As2BeGeNa2 (P3m1) / SCAN / average volume per atom 21.2 Å3/atom
CrPt3 (I4/mmm), alternating spin-up and spin-down (100) planes / r²SCAN / magnetic moment per atom 0.00 μ_B/atom; vs expt.: CrPt3 (Pm-3m): net moment 0.63 μB/atom (from the magnetisation, on an annealed alloy)
Cd3Pb3Se2Te4 (Cm) / MACE-MPA-0 (machine-learned potential) (remark: without LO-TO splitting) / top zone-centre optical mode 168 cm^-1
antiperovskite GeOSr3 (Pnma), 2 GPa / r²SCAN / real refractive index (193 nm) 1.203 / optical extinction coefficient at a wavelength of 193 nm 1.268
PbTiTeO6 (P-6c2) / GGA-PBEsol / C13 55.62 GPa / C33 116.3 GPa / C44 28.01 GPa / Voigt-Reuss-Hill Poisson ratio ν_VRH 0.338 / longitudinal sound velocity v_l (polycrystalline) 4.915 km/s / speed of sound (shear waves, polycrystal) 2.429 km/s
CrNi3Ti4 (P4/mmm) / GGA-PBEsol / density of states within about 0.2 eV of the Fermi energy 1.219 states/eV per atom
Co4PSi3Y2 (P4mm), uniaxial [110] strain of -1% / r²SCAN / density of states within about 0.2 eV of the Fermi energy 0.460 states/eV per atom / spin polarisation of the electronic states near the Fermi level 23.08 % / maximum site-projected spin moment 0.634 μ_B / strain energy 1.120 meV per atom / stress along the uniaxial loading direction (positive for tension) -2.425 GPa
HgSe2Sn (P4/mmm) / r²SCAN / density of states within about 0.2 eV of the Fermi energy 0.229 states/eV per atom / average v_F 8.596 10⁵ m/s
MoSi2W2 (P4/mbm) / GGA-PBEsol (remark: doubtful) / density of states within about 0.2 eV of the Fermi energy 0.506 states/eV per atom
B20 chromium monogermanide, uniaxial [111] strain of -0.75% / N12 / magnetic moment per atom 0.33 μ_B/atom
Ge6MoTi2 (C222), under biaxial strain of -0.5% in the (001) plane / r²SCAN / density of states within about 0.2 eV of the Fermi energy 0.311 states/eV per atom / strain energy 0.750 meV per atom / average in-plane stress (tensile positive) -1.623 GPa
ordered Mg0.5Zn0.5Se (P3m1) / LDA / calculated band gap 1.57 eV
HfZrCu2Ga2 (P-6m2), P-6m2 order with 25% unlike pairs / HISS (remark: doubtful: it includes the strain energy of another functional's geometry) / relative energy vs. the P-6m2 ordering with 50% heteroatomic pairs -12.68 meV per atom
Y3Te2Se2 (C2/m) / GGA-PBEsol / Debye temperature from elastic constants 248.7 K
C17H10N5O8Se4 (P-1) / rVV10 / calculated minimum vertical band gap 0.833 eV
AgPSe (Pnma), under biaxial strain of +0.8% in the (001) plane / HSE06 / calculated band gap 0.00 eV
Pt3S8Sn (C2/m), under biaxial strain of +2.4% in the (100) plane / LDA / CBM effective mass 0.37 m_0
CdSe2Sn2Te (I4/mmm) / LDA / average volume per atom 26.4 Å3/atom
Sb2O2Se (Immm), at 0.5 GPa / GGA-PBEsol / average volume per atom 20.4 Å3/atom
ordered Fe6GaSi0.5Ge0.5 (I4/mmm), spin-unpolarized / GGA-PBEsol / density of states within about 0.4 eV of the Fermi energy 1.786 states/eV per atom / energy relative to the ferromagnetically initialized state 218.3 meV per Fe atom
Y2Nb2CSi2 (C2/m) / PET-OMat-S (machine-learned potential) / softest optical mode frequency at q = 0 (negative if unstable) 125.9 cm^-1
CuGa2Ti6 (P-62m) / GGA-PBEsol / density of states within about 0.2 eV of the Fermi energy 1.103 states/eV per atom
C10HgMn2O10 (P-1), under biaxial strain of +3% in the (010) plane / r2SCAN+rVV10 / strain energy 1.643 meV per atom / average in-plane stress (tensile positive) 0.554 GPa
Al2CLa2Mo2 (C2/m), with the lattice vectors of La2Fe2Al2C / BLYP / density of states within about 0.2 eV of the Fermi energy 0.856 states/eV per atom